We ran PBE+D3(BJ) on an isolated sheet of ordered GaTe0.5Se0.5 (P-3m1, #164) (1L) (remark: doubtful) and found that its electron affinity χ is 4.16 eV.
When an isolated sheet of TiSSe is calculated with r2SCAN, the electron affinity χ is 5.73 eV.
We ran PBE on the (100) surface of HgIn2 (I4/mmm) (8.6 Å film) and found that its vacuum work function is 3.64 eV.
When an isolated sheet of r-BN (4-layer slab) is calculated with vdW-DF2, the cleavage energy is 0.45 J/m^2.
When a sheet of InGa2Te3 is calculated with HSE03, the computed VBM–CBM gap is 2.01 eV.
We ran PBE on ScAlO3 (R32) and found that its volume per atom is 10.3 A^3/atom. When ScAlO3 (Pnma) is measured, the volume is 9.30 Å³/atom (293 K, diffraction).
When a neutral P vacancy in B2NP (P3m1) (36-atom cell) is calculated with PBE, the total spin magnetic moment of the cell is 1 μB and the largest local magnetic moment (spin contribution) is 0.837 μB.
When the (110) surface of VFeSb (F-43m) (6.1 Å film) is calculated with PET-OMat-S (machine-learned potential), the specific surface energy is 1.67 J/m^2.
When substitutional phosphorus on the germanium site (P_Ge) (site 1 of 5) in Ge5Si9 (R3m, #160) (1 out of 15) is calculated with AM05 (remark: doubtful: it includes the strain energy of another functional's geometry), the substitutional energy is 0.39 eV.
When a CaCdAsBr(11-20) slab (P-6m2, #187) (thickness t = 9.6 Å) is calculated with PBEsol, the electron affinity χ is 3.04 eV.
We ran PBE0@PBE on the (111) surface of diamond cubic Si (Fd-3m) (9.4 Å film, hydrogen-capped) and found that its computed VBM–CBM gap is 2.40 eV. When bulk Si (diamond structure, Fd-3m) is measured, the band gap is 1.1 eV (0 K).
We ran rSCAN on a neutral missing aluminum atom (v_Al) in Ga2AlPAs2 (I-4m2, #119) (30-atom supercell, elemental reference states) (remark: doubtful: it includes the strain energy of another functional's geometry) and found that its E_f is 4.46 eV.
We ran PBE+D4 on a sheet of β-GaSe (P63/mmc) (3 layers) and found that its electron affinity χ is 4.00 eV. When GaSe (phase not stated) is measured, the electron affinity is 3.35 eV.
We ran revTPSS on Ba2SrTi3O9 (Pm, #6) and found that its computed largest eigenvalue gap in the neighborhood of the Fermi level is 2.152 eV and its computed ε(lowest unoccupied) − ε(highest occupied) is 2.152 eV.
When a PdZnAl4(11-20) slab (R-3m, #166) (thickness t = 6.2 Å) is calculated with PBEsol, the mean nearest-neighbour distance is 2.535 Å, the slab thickness between the outermost nuclei is 4.429 Å and the min. internuclear distance is 2.498 Å.
When Ni substituting for Fe in bcc Fe (Im-3m) (1 in 32) is calculated with PBEsol, the unit-cell edge length a is 2.789 Å, the ⟨dNN⟩ (dopant site, 8-fold coordination) is 2.427 Å and the relative change in mean atomic volume is 0.352 %.